Benchmark for Yb2Te2S2O13 (P-1)

Volume. In the lab it is 14.51 Å³/atom (298 K, diffraction). Calculations give 14.62 Å³/atom with r2SCAN.